DFT results

Ti<sub>2</sub>TaMoNb<sub>2</sub>C<sub>6</sub> (C2) was studied in HSE, where its volume equals 10.5 Å3/atom.
Sr<sub>2</sub>IrGe (R3m) was studied in GGA-PBEsol, where its volume equals 32.0 Å3/atom.
In the lab, unstrained I (Cmce) shows a volume of 41.15 Å³/atom (100 K, diffraction). I (P2/c) (ε<sub>biax</sub> = -1% in the (001) plane) was studied in rVV10, where its volume equals 42.0 Å3/atom.
CaMgBiCl (R-3m) was studied in r²SCAN+D3(BJ), where its volume equals 27.7 Å3/atom.
Within PBEsol+D3(BJ), CuGa<sub>5</sub>O<sub>8</sub> (F-43m) is found to have a volume of 10.2 Å3/atom.
Within GGA-PBEsol, PtCo3Si4 (R3) is found to have a volume of 11.5 Å3/atom.
Sc<sub>2</sub>GaN<sub>3</sub> (I4/mmm) (ε<sub>biax</sub> = +2% in the (001) plane) was studied in PET-OMAD-S (machine-learned potential), where its volume equals 10.9 Å3/atom.
TiGaB (P-6m2) (+0.5% biaxial strain in the (0001) plane) was studied in r²SCAN, where its volume equals 12.3 Å3/atom.
CsRbSn<sub>2</sub>O<sub>3</sub> (R-3m) (4.5 GPa) was studied in DFT-LDA, where its volume equals 20.9 Å3/atom.
Hg<sub>2</sub>Zn<sub>4</sub>SeTe<sub>5</sub> (P3m1) was studied in GGA-PBEsol, where its volume equals 29.1 Å3/atom.
Within PBEsol+U, MgBe<sub>2</sub>ZnSe<sub>4</sub> (P-42m) is found to have a volume of 20.2 Å3/atom.
Pd<sub>3</sub>Ag (Pmm2) was studied in HSEsol+SOC, where its volume equals 15.0 Å3/atom.